Simulation summary

NbAs (niobium arsenide) (I4$_1$md, tetragonal), biaxial ε$_∥$ = +2.4%, (100) plane
functional: rev-vdW-DF2
remark: without LO-TO splitting
highest zone-center phonon: 256 cm⁻¹
experiment: unstrained NbAs (non-centrosymmetric body-centred tetragonal (NbAs type), I41md): highest zone-centre phonon = 268.2 cm⁻¹ (single crystal, 300 K, polarized micro-Raman)

AlGa$_3$As$_2$Sb$_2$ (C2, monoclinic)
functional: r2SCAN
remark: doubtful
electron effective mass: 0.06 electron masses

Rb4Sr4AsPBi2 (I4mm)
functional: optB88-vdW
electron effective mass: 0.18 electron masses

AuRhF$_4$ (gold rhodium fluoride) (Cmmm, orthorhombic), at the lattice parameters of AgRhF$_4$
functional: r²SCAN+D3(BJ)
remark: without LO-TO splitting
highest zone-center phonon: 539 cm⁻¹